DFT results

Q: What does r2SCAN+U give for Fe₂O(PO₄) (#15)?
A: The enthalpy of formation is -2.08 eV per atom.

Task: estimate the DFT-r2SCAN result for the (100) surface of Ti4Sn (Imma).
Answer: surface energy γ 1.70 J/m^2

Task: estimate the DFT-r2SCAN result for LaRhGe (#62).
Answer: enthalpy of formation -0.94 eV per atom

Task: estimate the DFT-r2SCAN result for LiCaH (P4/nmm) (remark: the crystal is unstable).
Answer: decomposition energy per H₂ released 1.81 eV per molecule

Q: What does DFT-HSE06 give for Ba₂SiTe₄ (#11)?
A: The calculated minimum direct band gap is 1.83 eV.

Task: estimate the DFT-r2SCAN result for Ca3TlN (Pm-3m).
Answer: net magnetization 0.00 μB/atom

Task: estimate the DFT-r2SCAN result for SmFe₂H₆ (#191) (remark: 4f moments left out).
Answer: net magnetization 0.00 μB/atom

Task: estimate the PBEsol+DMFT at 600 K, paramagnetic result for BaRuO4 (I41/a) (double counting: following, bands: pbesol, kelvin: 600).
Answer: DMFT-calculated electronic gap of the paramagnet 0.5 eV, long-lived local magnetic moment (DMFT) 1.28 μ_B and DMFT instantaneous local magnetic moment 1.961 μ_B

Q: What does DFT-HSE06 give for Ca₂NdRuO₆ (#7) (remark: 4f levels left out)?
A: The calculated band-gap energy is 2.69 eV.

Q: What does DFT-HSE06 give for NaLiZnS2 (P3m1)?
A: The calculated band-gap energy is 3.07 eV.
When NaLiZnS2 (alloy, P-3m1) is measured, the band gap is 3.41 eV (UV-Vis transmission).

Task: estimate the DFT-r2SCAN result for Li4InF7 (P-1).
Answer: calculated band-gap energy 6.11 eV

Task: estimate the r2SCAN+rVV10 result for ZnBeTe₂ (#122).
Answer: K0 56 GPa

Task: estimate the G0W0 with spin-orbit coupling result for SrCa₅O₆ (#12).
Answer: calculated band-gap energy 6.28 eV

Task: estimate the DFT-r2SCAN result for Na2HgSe2 (I4/mmm).
Answer: volume 29.4 Å³ per atom

Q: What does DFT-r2SCAN give for Hf₄CuSi₄ (#12)?
A: The ρ is 10.08 g cm⁻³, the E_hull (compound itself excluded from the hull) is -10 meV atom⁻¹, the cohesive energy Ec is 6.16 eV per atom and the density of states at the Fermi level is 0.32 per eV per atom.

Task: estimate the DFT-r2SCAN result for RbCuO2 (Cmcm).
Answer: enthalpy of formation -1.14 eV per atom

Q: What does DFT-r2SCAN give for the (110) surface of Mn23B6 (Fm-3m)?
A: The surface energy γ is 2.12 J/m^2.

Q: What does DFT-r2SCAN give for Zr₂Rh₆B (#225)?
A: The enthalpy of formation is -0.88 eV per atom.

Q: What does the RPA on formation and cohesion (on r2SCAN's orbitals) give for chalcopyrite ZnSnP2 (I-42d) (remark: from white Sn)?
A: The RPA-calculated E_form is -0.30 eV per atom.
As measured, it has a formation enthalpy of -86.6 kJ/mol.

Q: What does DFT-r2SCAN give for the (110) ZnBeSi₂N₄ surface (#82)?
A: The surface energy γ is 2.43 J/m^2.

Task: estimate the G0W0 with the Wannier-Mott model (from r2SCAN) result for CsKTe₃ (#36) (remark: with the binding by the Wannier-Mott model).
Answer: calculated G0W0+BSE optical gap 1.21 eV

Task: estimate the DFT-r2SCAN result for the (202̄3) Re₂C surface (#194).
Answer: surface energy γ 3.95 J/m^2

Q: What does r2SCAN+rVV10 give for AgBiBr₄ (#10)?
A: The enthalpy of formation is -0.67 eV per atom.

Task: estimate the r2SCAN+rVV10 result for zincblende BP.
Answer: enthalpy of formation -0.49 eV per atom
Experimentally, it has a formation enthalpy of -115 kJ/mol, or -0.598 eV per atom (give or take 0.024, from β-rhombohedral boron and white phosphorus, at 298 K, by fluorine combustion calorimetry).

Task: estimate the DFT-r2SCAN result for rhombohedral Cr₂Se₃.
Answer: enthalpy of formation -0.83 eV per atom
When Cr2Se3 (γ) is measured, the formation enthalpy is -246.7 kJ/mol, or -0.51138 eV/atom (298 K).

Task: estimate the DFT-PBEsol result for HfZrC (#12).
Answer: ρ 9.55 g cm⁻³, E_hull (compound itself excluded from the hull) 30 meV atom⁻¹ and density of states at the Fermi level 0.51 per eV per atom

Task: estimate the DFT-r2SCAN result for Zr₂RuAl₃ (#194).
Answer: net magnetization 0.09 μB/atom

Task: estimate the DFT-r2SCAN result for the (101̄2) GdMg₅Sb₄ surface (#164).
Answer: vacuum work function 2.89 eV

Task: estimate the PBEsol+DMFT at 600 K result for MnNbOF₅·4H₂O (#4) (double counting: following, kelvin: 600).
Answer: percentage of magnetic-ion-derived states at the poorer edge of the DMFT gap Eg, reported as 0 if Eg is zero or set by a wide band 0.00 %

Q: What does DFT-r2SCAN give for Fe₂TiAl (#225)?
A: The calculated band-gap energy is 0.00 eV.

Task: estimate the DFT-r2SCAN result for Ruddlesden-Popper Ba₂ZrO₄ (#139).
Answer: enthalpy of formation -3.35 eV per atom

Q: What does DFT-r2SCAN give for YNiAl (P-62m)?
A: The K0 is 99 GPa.